Simulation summary

HSE06 hybrid DFT run on RuPt [R-3m] finished: calculated band-gap energy = 0.00 eV
optB88-vdW run on HfSHBr [R3m] finished: calculated band-gap energy = 2.32 eV
GGA-PBEsol run on Hg8SSe7 [P3m1], on the lattice of Cd8SSe7 finished: calculated band-gap energy = 0.00 eV
mBEEF run on LaZn4Ag2 [I4/mmm] finished: calculated band-gap energy = 0.00 eV
HSE06 hybrid DFT run on Mo3Zn [Pm-3n] finished: calculated band-gap energy = 0.00 eV
HSE06 hybrid DFT run on Mg2Pt5Cu [I4/mmm] finished: calculated band-gap energy = 0.00 eV
WC run on KAlBiH [P3m1] finished: calculated band-gap energy = 0.77 eV
sX-LDA run on ScInN2 [P-4m2] finished: calculated band-gap energy = 1.88 eV
GW (G0W0@HSE06) run on NaGeSb [P63mc], +2% biaxial (0001) strain at constant perpendicular cell length finished: calculated band-gap energy = 0.44 eV
HISS run on Co2Al2SiGe [Imma] finished: calculated band-gap energy = 0.00 eV
GGA-PBEsol run on RbKBr2 [Fm-3m] finished: calculated band-gap energy = 3.98 eV
DFT-LDA run on B1 scandium monoselenide, +1% equibiaxial strain in (001) finished: calculated band-gap energy = 0.00 eV
TM run on A15 Mo3Pt [Pm-3n] finished: calculated band-gap energy = 0.00 eV [observed: band gap 0 eV (A15, a metal, no gap)]
evGW0@r2SCAN run on Ca2SnGeS4 [P2/m], using the Ca2SnGeSe4 cell parameters finished: calculated band-gap energy = 2.14 eV
DD-r2SCANH run on MgCd4Se3S2 [C2] finished: calculated band-gap energy = 2.59 eV
HISS run on Ta3NbHf2C6 [P3m1] finished: calculated band-gap energy = 0.00 eV
r2SCAN+SOC run on In2Al4N3As3 [P3m1], using the In2Al4N3P3 cell parameters finished: calculated band-gap energy = 0.00 eV
HSEsol run on AgCuCdSiTe4 [I-4] finished: calculated band-gap energy = 1.18 eV
sX-LDA run on pyrite platinum dinitride finished: calculated band-gap energy = 1.78 eV
MN12-SX run on Pb4SSe2Te [Cmmm] finished: calculated band-gap energy = 1.04 eV
HSE12 run on Mg2Zn2SnWO8 [C2/m] (remark: doubtful) finished: calculated band-gap energy = 1.02 eV
SOGGA run on perovskite magnesium metagermanate [Pnma] finished: calculated band-gap energy = 3.25 eV [observed: MgGeO3 (Pbca): optical gap 5.68 eV (polycrystal, 295 K, diffuse reflectance)]
HSE06 hybrid DFT run on NaLi3Zr2Se6 [C2] finished: calculated band-gap energy = 1.84 eV
LDA (VWN) run on MgPbSn2Te4 [P2/m], +4.5% equibiaxial strain in (001) finished: calculated band-gap energy = 0.00 eV